Calculated properties

r²SCAN run on Ba₂ScTaO₆ (space group P4/mmm) (remark: without LO-TO splitting) finished: maximum zone-center phonon frequency (no LO-TO splitting) = 789 cm⁻¹
HSE06 run on HfPdCuIn (space group F4̄3m) (remark: without LO-TO splitting) finished: maximum zone-center phonon frequency (no LO-TO splitting) = 158 cm⁻¹
r²SCAN run on CaZn₂Ga₂N₄ (space group Cm) (remark: without LO-TO splitting) finished: maximum zone-center phonon frequency (no LO-TO splitting) = 741 cm⁻¹
PBEsol run on Ba₂ZrNbO₆ (space group Fm3̄m) (remark: without LO-TO splitting) finished: maximum zone-center phonon frequency (no LO-TO splitting) = 755 cm⁻¹
PBEsol run on MoSi2-type Cr₂Al, uniaxial [100] strain of +2% (remark: without LO-TO splitting) finished: maximum zone-center phonon frequency (no LO-TO splitting) = 392 cm⁻¹
HSE06+D3(BJ) run on ZrSn₂S₄Se₂ (space group Cm), biaxial ε∥ = +0.75%, (010) plane (remark: without LO-TO splitting) finished: maximum zone-center phonon frequency (no LO-TO splitting) = 339 cm⁻¹
PET-OMAD-S (machine-learned potential) run on AuIn₄AlTe₈ (space group P4̄2m) (remark: without LO-TO splitting) finished: maximum zone-center phonon frequency (no LO-TO splitting) = 308 cm⁻¹
PET-OMAD-S (machine-learned potential) run on α′-Ag3In (space group Pm-3m), +0.5% uniaxial strain along [111] (remark: without LO-TO splitting) finished: maximum zone-center phonon frequency (no LO-TO splitting) = 157 cm⁻¹
r²SCAN run on TiMo2Si2C5 (space group P3m1) (remark: without LO-TO splitting) finished: maximum zone-center phonon frequency (no LO-TO splitting) = 796 cm⁻¹
r²SCAN run on Ga₂SSe₂ (space group Imm2) (remark: without LO-TO splitting) finished: maximum zone-center phonon frequency (no LO-TO splitting) = 389 cm⁻¹
PET-OMat-S (machine-learned potential) run on Y₄PAsBi₂ (space group P2/m) (remark: without LO-TO splitting) finished: maximum zone-center phonon frequency (no LO-TO splitting) = 240 cm⁻¹
PBEsol run on In₄GaAsSb₄ (space group Imm2), under an applied pressure of 3 GPa (remark: without LO-TO splitting) finished: maximum zone-center phonon frequency (no LO-TO splitting) = 218 cm⁻¹
r²SCAN run on Sr3SSe2 (space group P-3m1), +0.5% uniaxial strain along [1-100] (remark: without LO-TO splitting) finished: maximum zone-center phonon frequency (no LO-TO splitting) = 234 cm⁻¹
PBEsol run on Mg₃BN₃ (magnesium boron nitride) (space group P4/mmm), input space group Pmmm, No. 47 (remark: without LO-TO splitting) finished: maximum zone-center phonon frequency (no LO-TO splitting) = 1740 cm⁻¹
PBEsol run on Cr₃Si (trichromium silicide) (space group Fm3̄m), uniaxial [001] strain of +0.8% (remark: without LO-TO splitting) finished: maximum zone-center phonon frequency (no LO-TO splitting) = 389 cm⁻¹
HSE06 run on BaN₂ (barium pernitride) (space group C2/c) (remark: without LO-TO splitting) finished: maximum zone-center phonon frequency (no LO-TO splitting) = 1679 cm⁻¹
PBEsol run on WMo8 (space group I4/mmm) (remark: without LO-TO splitting) finished: maximum zone-center phonon frequency (no LO-TO splitting) = 260 cm⁻¹
r²SCAN run on La₂AlPb (space group Amm2) (remark: without LO-TO splitting) finished: maximum zone-center phonon frequency (no LO-TO splitting) = 224 cm⁻¹
PBEsol run on NiIr₇ (space group Fm3̄m) (remark: without LO-TO splitting) finished: maximum zone-center phonon frequency (no LO-TO splitting) = 217 cm⁻¹
PBEsol run on CaMoSe₄ (space group I4₁/a), cell parameters taken from SrMoSe₄ (remark: without LO-TO splitting) finished: maximum zone-center phonon frequency (no LO-TO splitting) = 334 cm⁻¹
PBEsol run on Ti2CSb (space group R-3m) (remark: without LO-TO splitting) finished: maximum zone-center phonon frequency (no LO-TO splitting) = 630 cm⁻¹
PBEsol run on Sr₂SnO₄ (strontium orthostannate) (space group P2₁/m), cell parameters taken from Sr₂GeO₄ (remark: without LO-TO splitting) finished: maximum zone-center phonon frequency (no LO-TO splitting) = 758 cm⁻¹
SevenNet-0 (machine-learned potential) run on Y2Fe2Ga (space group Immm), on the lattice of Y2Ru2Ga (remark: without LO-TO splitting) finished: maximum zone-center phonon frequency (no LO-TO splitting) = 212 cm⁻¹
HSE06 run on ordered Ge₀.₂₅Si₀.₇₅ (space group I4̄2d), uniaxial [100] strain of +3% (remark: without LO-TO splitting) finished: maximum zone-center phonon frequency (no LO-TO splitting) = 500 cm⁻¹ [lab value: Ge0.25Si0.75 (diamond-type random alloy, Fd-3m): highest zone-centre phonon 502 cm⁻¹ (film, 300 K, Raman scattering)]